{"formula": "SbP₄O₁₂", "sg": "C2/c", "case": "121Sb Mössbauer spectrum", "xc": "r2SCAN", "isomer shift against InSb (Sb) [mm/s]": -3.60, "quadrupole coupling (Sb) [mm/s]": 4.79, "field gradient Vzz (Sb) [×10²¹ V/m²]": -10.9, "field gradient's asymmetry (Sb)": 0.49}
{"formula": "Mo₂LaO₆", "sg": "P2₁", "xc": "r2SCAN+U", "electrons per atom (filled shells, O 2p)": 4.8, "band centre from the valence band top (filled shells, O 2p) [eV]": -3.79}
{"formula": "Y2Ir3PtAl4", "sg": "P-4m2", "xc": "r2SCAN", "mean Bader charge (Y) [e]": 1.84, "mean Bader charge (Ir) [e]": -3.12, "mean Bader charge (Pt) [e]": -2.06, "mean Bader charge (Al) [e]": 1.93}
{"formula": "CsHSO₄", "sg": "P2₁/c", "xc": "r2SCAN", "electrons per atom (filled shells, Cs 5p)": 6.0, "band centre from the valence band top (filled shells, Cs 5p) [eV]": -5.48, "electrons per atom (filled shells, H 1s)": 0.4, "band centre from the valence band top (filled shells, H 1s) [eV]": -8.17, "electrons per atom (filled shells, S 3p)": 1.3, "band centre from the valence band top (filled shells, S 3p) [eV]": -5.89}
{"formula": "Ga₇Cu₄La₃", "sg": "C2/m", "xc": "r2SCAN", "reflectance (450 nm) [%]": 56, "reflectance (550 nm) [%]": 59, "reflectance (633 nm) [%]": 60, "reflectance (650 nm) [%]": 61}
{"formula": "Zn₃AuAgCu", "sg": "P2₁/m", "xc": "r2SCAN", "field gradient Vzz (Cu) [×10²¹ V/m²]": 1.44, "field gradient's asymmetry (Cu)": 0.29, "quadrupole coupling size (Cu) [MHz]": 7.66, "highest NQR line (Cu) [MHz]": 3.88, "field gradient Vzz (Ag) [×10²¹ V/m²]": 3.32, "field gradient's asymmetry (Ag)": 0.63}
{"formula": "RhCu₃K₂F₁₂", "sg": "C2", "xc": "HSE06", "calculated least direct gap [eV]": 1.63}
{"formula": "La3Os2O10", "sg": "C2/m", "xc": "HSE06", "calculated least direct gap [eV]": 1.33}
{"formula": "Sc₆GeSi₂Se₃", "sg": "C2/m", "xc": "r2SCAN", "shear modulus [GPa]": 49.4, "Young's modulus [GPa]": 123, "Poisson ratio": 0.24, "density [g/cm³]": 4.24, "hydrostatic bulk modulus [GPa]": 79.9, "universal anisotropy index": 0.56}
{"formula": "C₉H₁₃NO₁₀", "sg": "P-1", "xc": "r2SCAN+rVV10", "electron density of states mass [m_e]": 13, "effective density of conduction states at 300 K [per cm³]": 1.1e+21, "distance to the next conduction band [eV]": 0.00, "hole density of states mass [m_e]": 20, "effective density of valence states at 300 K [per cm³]": 2.2e+21, "distance to the next valence band [eV]": 0.00}
{"formula": "Cs₂LiIrC₆N₆", "sg": "Fm-3m", "xc": "r2SCAN", "calculated band gap [eV]": 5.92}
{"formula": "Pt₂ThB₂C", "sg": "I4/mmm", "xc": "r2SCAN", "remark": "metallic, and in good metals electrons carry most of the heat", "bulk over shear modulus": 2.28, "longitudinal sound speed [km/s]": 5.17, "transverse sound speed [km/s]": 2.72, "mean sound speed [km/s]": 3.04, "Debye temperature [K]": 382, "minimum lattice thermal conductivity [W/(m K)]": 1.1, "experiment": "Debye temperature = 330 K (calorimetric, low-temperature normal-state specific heat)"}
{"formula": "GaLuO₃", "sg": "P6₃cm", "xc": "r2SCAN", "electrons per atom (filled shells, Ga 4p)": 0.7, "band centre from the valence band top (filled shells, Ga 4p) [eV]": -3.49, "electrons per atom (filled shells, O 2p)": 4.9, "band centre from the valence band top (filled shells, O 2p) [eV]": -2.17}
{"formula": "NpGaBaO₆", "sg": "P312", "xc": "r2SCAN shifted to the HSE06 gap", "refractive index at 589 nm (across c)": 2.14, "refractive index at 589 nm (along c)": 2.02}
{"formula": "Sn₂CoO₅", "sg": "Cmcm", "xc": "r2SCAN+U", "electron effective mass [m_e]": 0.29}
{"formula": "NiFe", "sg": "Pmmn", "xc": "r2SCAN", "states at the Fermi level per eV per atom of its element (Fe 3d)": 0.53, "states at the Fermi level per eV per atom of its element (Ni 3d)": 0.64}
{"formula": "Ti6In2C", "sg": "Fm-3m", "xc": "r2SCAN", "wavelength (dip in reflectance) [nm]": 690, "reflectance (dip in reflectance) [%]": 51}
{"formula": "RhNiAs", "sg": "P4/nmm", "xc": "r2SCAN", "shear modulus [GPa]": 71.3, "Young's modulus [GPa]": 192, "Poisson ratio": 0.35, "density [g/cm³]": 10, "hydrostatic bulk modulus [GPa]": 205, "universal anisotropy index": 0.20, "experiment": "density = 10.09 g/cm³ (zaccariniite)"}
{"formula": "In₂AgMg₃", "sg": "P4/mmm", "xc": "r2SCAN", "interband ε2 (0.5 eV)": 79, "interband ε2 (0.75 eV)": 77, "interband ε2 (1 eV)": 50, "interband ε2 (1.25 eV)": 23, "interband ε2 (1.5 eV)": 20, "interband ε2 (2 eV)": 15}
{"formula": "Cr₃Sr₅F₁₉", "sg": "P1", "xc": "r2SCAN+U shifted to the HSE06 gap", "refractive index at long wavelengths": 1.51, "electronic permittivity": 2.29, "refractive index at 589 nm": 1.52, "birefringence at long wavelengths": 0.013, "birefringence at 589 nm": 0.013, "Abbe number": 80}
{"formula": "SnCu₃F₈", "sg": "C222", "xc": "r2SCAN", "sizes of spin moments (with spin-orbit coupling, Cu) [μB]": 0.29, "net spin moment (with spin-orbit coupling) [μB per formula unit]": 0.99}
{"formula": "TiMnTeO₆", "sg": "P-31c", "xc": "r2SCAN+U", "magnetic moment [μB/atom]": 0.00}
{"formula": "ordered Ba₀.₅Sr₀.₅Sn₃", "sg": "P-6m2", "xc": "r2SCAN", "colour CIELAB (L*)": 83, "colour CIELAB (a*)": 2, "colour CIELAB (b*)": -1, "colour CIELAB (C*)": 2}
{"formula": "VTiLaO₆", "sg": "P3", "xc": "r2SCAN", "mean Bader charge (La) [e]": 2.30, "mean Bader charge (Ti) [e]": 2.30, "mean Bader charge (V) [e]": 2.35, "mean Bader charge (O) [e]": -1.16}
{"formula": "CsTeSe₃", "sg": "P2₁/c", "xc": "r2SCAN+rVV10", "formation energy [eV/atom]": -0.57}
{"formula": "VOF₃", "sg": "Cm", "xc": "r2SCAN+rVV10", "bulk over shear modulus": 1.04, "longitudinal sound speed [km/s]": 3.91, "transverse sound speed [km/s]": 2.54, "mean sound speed [km/s]": 2.78, "Debye temperature [K]": 361, "minimum lattice thermal conductivity [W/(m K)]": 0.95}
{"formula": "MoInF₆", "sg": "Fm-3m", "xc": "r2SCAN+U", "formation energy [eV/atom]": -2.78}
{"formula": "DyGa", "sg": "Cmcm", "xc": "r2SCAN", "mean Bader basin volume (Dy) [Å³]": 19.5, "mean Bader basin volume (Ga) [Å³]": 27.8}
{"formula": "Cr₃V", "sg": "Cmcm", "xc": "r2SCAN", "permittivity at 633 nm (ε1)": 24, "permittivity at 633 nm (ε2)": 33}
{"formula": "Sn₂In₃AuCa₃", "sg": "P-62m", "xc": "r2SCAN", "electrons per atom (filled shells, Sn 5s)": 1.5, "band centre from the Fermi level (filled shells, Sn 5s) [eV]": -7.48, "electrons per atom (filled shells, Sn 5p)": 3.5, "band centre from the Fermi level (filled shells, Sn 5p) [eV]": -2.22}
{"formula": "Sc₂BaSi₃O₁₀", "sg": "P2₁/m", "xc": "r2SCAN shifted to the HSE06 gap", "refractive index at 589 nm (along b)": 1.74, "refractive index at 589 nm (at 49° from a)": 1.77, "refractive index at 589 nm (at 32° from c)": 1.78}
{"formula": "RbTlHg2F8", "sg": "P2/m", "xc": "r2SCAN", "electron density of states mass [m_e]": 0.70, "effective density of conduction states at 300 K [per cm³]": 1.5e+19, "distance to the next conduction band [eV]": 2.27, "hole mass [m_e]": 4.9, "hole density of states mass [m_e]": 5.4, "effective density of valence states at 300 K [per cm³]": 3.2e+20}